Formula  Symmetry  Case  expt.  Theory  Remark  Highest optical phonon frequency at Γ [cm⁻¹]
rhombohedral MoSTe  No. 160  +3% biaxial strain in the (0001) plane, other dimensions held  -  LDA  without LO-TO splitting  402
tetragonal Pt2ThSi2  No. 139  -1.2% biaxial strain in the (100) plane  -  PET-MAD-S 1.6 (machine-learned potential)  without LO-TO splitting  448
wurtzite InN  No. 186  +1.2% shear strain between [0001] and [1-100]  InN (F-43m): highest zone-centre phonon = 457 cm⁻¹ (film, Raman scattering)  GFN1-xTB (tight binding)  without LO-TO splitting  432
orthorhombic GeF2  No. 62  -  -  PBE  without LO-TO splitting  519